{"formula": "NaAgI6", "sg": "P-1", "xc": "LC-ωPBE", "remark": "doubtful: it relaxed to a cell whose proportions differ from the given one's by over 8%", "calculated direct gap Eg,dir [eV]": 5.455}
{"formula": "BiNbO4 (bismuth niobate)", "sg": "No. 36", "case": "-1% uniaxial strain parallel to [100]", "xc": "HSE", "calculated direct gap Eg,dir [eV]": 3.998, "strain-induced change in total energy [meV/atom]": 1.233, "axial stress under uniaxial loading (tensile positive) [GPa]": -2.804, "experiment": "BiNbO4 (P-1): optical gap 3.36 eV (at an unstated temperature, by diffuse reflectance, on a polycrystal)"}
{"formula": "BrCl2Rb", "sg": "No. 166", "case": "(0001) biaxial strain, ε = -1%", "xc": "RS-DDH", "calculated direct gap Eg,dir [eV]": 5.280}
{"formula": "Al3B3N3P2Sb", "sg": "No. 157", "case": "(0001) biaxial strain, ε = +0.75%", "xc": "HSE", "calculated direct gap Eg,dir [eV]": 1.294, "median of the energy distribution of optical transitions [eV]": 6.719, "strain-induced change in total energy [meV/atom]": 1.728, "mean in-plane stress (negative in compression) [GPa]": 3.071}
{"formula": "MgZnPbTiO6", "sg": "R3", "xc": "HSE", "calculated direct gap Eg,dir [eV]": 3.460}
{"formula": "wurtzite CdTe", "sg": "P63mc", "case": "+1.6% biaxial strain in the (10-10) plane", "xc": "r²SCAN", "calculated direct gap Eg,dir [eV]": 1.047, "experiment": "CdTe (P63mc): band gap 1.47 eV (film, UV-Vis absorption)"}
{"formula": "tetragonal SiS2", "sg": "I-42d", "case": "at 1.5 GPa", "xc": "HSE", "calculated direct gap Eg,dir [eV]": 4.134, "hole eff. mass (directional harmonic avg.) [mₑ]": 1.032}
{"formula": "Pb4SSe2Te", "sg": "No. 22", "case": "(110) biaxial strain, ε = -1.5%", "xc": "GGA-PBEsol", "remark": "doubtful: the gap is so narrow that the bands may be crossed or inverted", "calculated direct gap Eg,dir [eV]": 0.132}